{"compound": "SrZnBiF", "space_group": "P4/nmm", "system": "+0.5% biaxial strain in the (001) plane", "method": "PBEsol", "cell volume per atom [Å^3/atom]": 22.3}
{"compound": "TaPb2", "space_group": "Fddd", "system": "+3% uniaxial strain along [010]", "method": "r2SCAN", "cell volume per atom [Å^3/atom]": 24.5}
{"compound": "C2F4", "space_group": "P21/c", "system": "at 4 GPa", "method": "PET-MAD-S 1.6+D3(BJ) (machine-learned potential)", "cell volume per atom [Å^3/atom]": 10.1}
{"compound": "Zr₂ScFe₂Cu", "space_group": "I4mm", "system": "+1.2% biaxial strain in the (110) plane", "method": "PBEsol", "cell volume per atom [Å^3/atom]": 15.9}
{"compound": "ordered Mg₀.₈Zn₀.₂Te", "space_group": "R3̄m", "method": "r2SCAN+D4", "cell volume per atom [Å^3/atom]": 25.4}
{"compound": "Mg₅ZnSe₃Te₃", "space_group": "P3m1", "system": "+0.75% biaxial strain in the (11-20) plane", "method": "BLYP", "cell volume per atom [Å^3/atom]": 31.7}
{"compound": "WNi₈", "space_group": "I4/mmm", "system": "+1.2% uniaxial strain along [100]", "method": "r2SCAN", "cell volume per atom [Å^3/atom]": 11.0}
{"compound": "Y3Hg4Al2", "space_group": "C2/m", "method": "HISS", "cell volume per atom [Å^3/atom]": 23.0}
{"compound": "CaGe₃Te₄", "space_group": "Pm", "method": "HSE06", "cell volume per atom [Å^3/atom]": 28.6}
{"compound": "ordered NbReS₂.₅Te₁.₅", "space_group": "P3m1", "system": "-1% biaxial strain in the (0001) plane", "method": "rev-vdW-DF2", "cell volume per atom [Å^3/atom]": 20.1}
{"compound": "B2 RhAl", "system": "+1% biaxial strain in the (110) plane", "method": "r2SCAN", "cell volume per atom [Å^3/atom]": 13.4}
{"compound": "K₆Fe₂O₅", "space_group": "Cm", "method": "r2SCAN", "cell volume per atom [Å^3/atom]": 19.8}
{"compound": "Sn6H18F2N2Pd", "space_group": "C2/m", "method": "r2SCAN+rVV10", "cell volume per atom [Å^3/atom]": 15.2}
{"compound": "Sn₅C₄O", "space_group": "Immm", "method": "PBEsol", "cell volume per atom [Å^3/atom]": 13.7}
{"compound": "CdSe", "space_group": "Fm3̄m", "system": "-0.75% uniaxial strain along [001]", "experiment": "unstrained CdSe (P63mc): volume = 28.05 Å³/atom (diffraction)", "method": "OFR2", "cell volume per atom [Å^3/atom]": 22.4}
{"compound": "Ta₃Co₂", "space_group": "I4/mmm", "method": "r2SCAN", "cell volume per atom [Å^3/atom]": 14.9}
{"compound": "L21 TaCo₂Al", "method": "WC", "cell volume per atom [Å^3/atom]": 12.9}
{"compound": "ScZr₅", "space_group": "Cm", "method": "r2SCAN", "cell volume per atom [Å^3/atom]": 23.6}
{"compound": "Ba₂LuGaAu₂Te₆", "space_group": "C2/m", "method": "PBEsol", "cell volume per atom [Å^3/atom]": 29.2}
{"compound": "PbMoO₄", "space_group": "I4₁/amd", "experiment": "PbMoO4 (I41/a): volume = 14.90 Å³/atom (diffraction)", "method": "PBEsol", "cell volume per atom [Å^3/atom]": 16.9}
{"compound": "LaPd₄Al₃", "space_group": "C2/m", "system": "+2% biaxial strain in the (0001) plane", "method": "PET-OMat-S (machine-learned potential)", "cell volume per atom [Å^3/atom]": 18.3}
{"compound": "Ta2NbW2Si4", "space_group": "C2/m", "method": "r2SCAN", "cell volume per atom [Å^3/atom]": 15.7}
{"compound": "ordered TiMnCoGa₀.₅Al₀.₅", "space_group": "P4̄m2", "method": "PET-OMat-S (machine-learned potential)", "cell volume per atom [Å^3/atom]": 12.5}
{"compound": "Pt₂Cu₃Ag₂", "space_group": "R3m", "method": "EAM (force field)", "cell volume per atom [Å^3/atom]": 14.0}